DFT results

| Compound | Symmetry | Case | measured | Functional | Remark | Result |
|---|---|---|---|---|---|---|
| VMoMn<sub>4</sub> | F-43m | - | - | MGGAC | - | density of electronic states g(E) within roughly 0.4 eV on either side of the Fermi level 1.289 states/eV per atom |
| L21 TiCu<sub>2</sub>Al | - | Ge replacing Al (GeAl), 1 in 8 | - | DFT (r2SCAN) | - | density of electronic states g(E) within roughly 0.4 eV on either side of the Fermi level 0.438 states/eV per atom |
| ZnAg<sub>5</sub>Nb<sub>2</sub>S<sub>8</sub> | C222 | far pair | - | HISS | doubtful: it includes the strain energy of another functional's geometry | E<sub>int</sub> of the pair (< 0 for attraction) 0.031 eV |
| CrAl3 | P63/mmc | (0001) surface, 4.5 Å film | - | DFT (r2SCAN) | doubtful | surface energy γ 1.10 J/m² |
| Hf<sub>3</sub>Zr<sub>4</sub>TaN<sub>8</sub> | R-3m | Pb replacing Zr (PbZr) (site 1 of 2), 1 in 8 | - | DFT (r2SCAN) | - | density of electronic states g(E) within roughly 0.4 eV on either side of the Fermi level 0.335 states/eV per atom |
| TiNi<sub>3</sub>Al<sub>4</sub> | I4/mmm | - | - | HSEsol | - | net magnetic moment μ 0.24 μB per atom |
| (110) Hf<sub>8</sub>C<sub>2</sub>N<sub>3</sub> surface | C2/m | 11.0 Å film | - | HISS | - | work function 3.07 eV |
| Bi2Se3 | R-3c | Sn substituting for Bi, 1 in 12 | undoped Bi2Se3 (rhombohedral alpha, R-3m): band gap 0.35 eV | hybrid DFT (HSE06) | - | calculated largest spacing between adjacent energy levels near the Fermi level 0.331 eV; calculated E<sub>LUMO</sub> − E<sub>HOMO</sub> 0.000 eV |
| BaBF5 | Pmn21 | (100) surface, 12.4 Å film | - | PBEsol+D3 | - | E<sub>vac</sub> − E<sub>VBM</sub> 7.86 eV |
| (110) Bi<sub>2</sub>Pd surface | Fm-3m | 11.9 Å film | - | PET-MAD-S 1.6 (machine-learned potential) | - | surface energy γ 0.45 J/m² |
| BaCaCoWO6 | F-43m | - | - | DFT-PBEsol | - | density of electronic states g(E) within roughly 0.4 eV on either side of the Fermi level 0.329 states/eV per atom; spin polarisation in the vicinity of the Fermi level -83.18 %; maximum local spin moment 2.592 μB |
| Mn<sub>4</sub>OsSi | P2/m | - | - | DFT-PBEsol | doubtful: it relaxed to a cell whose proportions differ from the given one's by over 8% | net magnetic moment μ 0.16 μB per atom |
| (001) PdAu<sub>2</sub>Cu<sub>2</sub>Zn<sub>2</sub> surface | C2/m | 18.8 Å film | - | hybrid DFT (HSE06) | - | density of electronic states g(E) within roughly 0.2 eV on either side of the Fermi level 0.214 states/eV per atom |
| EuPtGe | P2<sub>1</sub>3 | - | - | DFT-PBEsol | - | net magnetic moment μ 2.31 μB per atom |
| LaCu3Ge2 | P63/mmc | (10-10) surface, 3.5 Å film | - | HSE12 | - | calculated VBM–CBM gap 0.00 eV |
| Si2GeSn | I212121 | neutral Ge-on-Si antisite (next to 2 Ge and 2 Si), 32-atom cell, from the pure elements | - | DFT-PBEsol | - | defect formation enthalpy ΔH<sub>f</sub> -0.04 eV |
| Ti4AlSb | C2/m | - | - | hybrid DFT (HSE06) | - | calculated VBM–CBM gap 0.00 eV |
| (11-20) ordered Mg<sub>0.25</sub>Hg<sub>0.5</sub>Zn<sub>0.25</sub>Te surface | R3m | 6.8 Å film | - | vdW-DF-cx | - | electron affinity (EA) 3.65 eV |
| (110) MnCo<sub>4</sub> surface | I4/m | 7.7 Å film | - | DFT-PBEsol | - | surface energy γ 3.38 J/m² |
| AcTlSe<sub>2</sub> | R-3m | - | - | sX-LDA | - | calculated minimum direct energy gap 2.152 eV |
| (110) MgTi<sub>2</sub>Nb surface | P4/mmm | 9.3 Å film | - | hybrid DFT (HSE06) | doubtful: it includes the strain energy of another functional's geometry | surface energy γ 1.83 J/m² |
| (010) ordered Mg<sub>0.4</sub>Zn<sub>0.6</sub>S<sub>0.2</sub>Se<sub>0.8</sub> surface | Cm | 6.0 Å film | - | hybrid DFT (HSE06) | - | calculated VBM–CBM gap 3.32 eV |
| ordered Cd<sub>0.25</sub>Hg<sub>0.5</sub>Zn<sub>0.25</sub>Te | P1 | neutral Te self-interstitial (Te<sub>i</sub>), 32-atom cell | - | DFT (r2SCAN) | - | max. displacement of host atoms 1.383 Å |
| CaZn<sub>4</sub>Al<sub>2</sub> | I4/mmm | neutral vacant Zn site (VZn), 28-atom cell, from the pure elements | - | MS-PBEl | doubtful: it includes the strain energy of another functional's geometry | defect formation enthalpy ΔH<sub>f</sub> 0.19 eV |